crystal, symmetry, theory, remark, result, observed
Ba4As2Te, Fd-3m, r2SCAN, -, ΔH_f -1.49 eV/atom, -
SO3, P31, r²SCAN+rVV10, -, cell volume per atom 12.9 A^3/atom, SO3 (Pna21): volume 14.34 Å³/atom (diffraction)
KTaSe3 (potassium tantalum selenide), "P63mc, No. 186", r²SCAN+rVV10, -, cell volume per atom 27.6 A^3/atom, -
intermetallic Li2RhAl, "F-43m, No. 216", PBE, -, total magnetic moment per atom 0.00 μB/atom, -
iron difluoride (FeF2), "Pbca, No. 61", r²SCAN+U, -, theoretical minimum direct energy gap 2.97 eV, -
potassium nitrite (KNO2), "Cm, No. 8", r2SCAN, -, theoretical E_g 2.98 eV, -
intermetallic Ti2Nb7V, "P4mm, No. 99", PBE, -, cell volume per atom 17.5 A^3/atom, -
NbNa4S2F3, "R3m, No. 160", HSE06+D3, -, theoretical E_g 1.81 eV, -
SrIrF7, C2/m, PBE, -, ΔH_f -2.30 eV/atom, -
2H-BaCoO3, P63/mmc, r²SCANh, -, "band gap calculated with the r2SCANh hybrid functional 1.77 eV; ΔE_g (smallest vertical gap minus band gap, r²SCANh) 0.17 eV", -
intermetallic HfZn3Ga2, "P4/mmm, No. 123", r2SCAN, -, ΔH_f -0.27 eV/atom, -
Heusler InCu2Er, -, PBE, 4f moments left out, total magnetic moment per atom 0.00 μB/atom, -